First-principles data

crystal & symmetry & case & method & result & experiment \\
\hline
BaCu & P6$_{3}$/mmc & (10-10) face, thickness t = 7.8 Å & GGA-PBE & WF 2.68 eV & BaCu (P63/mmc): work function = 2.5 eV \\
HfTiGe$_{2}$ & Amm2 & substitutional zirconium on the hafnium site, 12.5% Zr doping & GGA-PBEsol & density of states within about 0.4 eV of the Fermi energy 0.514 states/eV per atom & - \\
BiSbSe$_{3}$ & - & freestanding sheet & LAK & CBM depth below vacuum 4.52 eV & - \\
Bi$_{4}$O$_{4}$Cl$_{3}$Br & Amm2 & freestanding sheet, 1-layer & PBE+D3(BJ) & theoretical E$_{g}$^dir 2.684 eV & - \\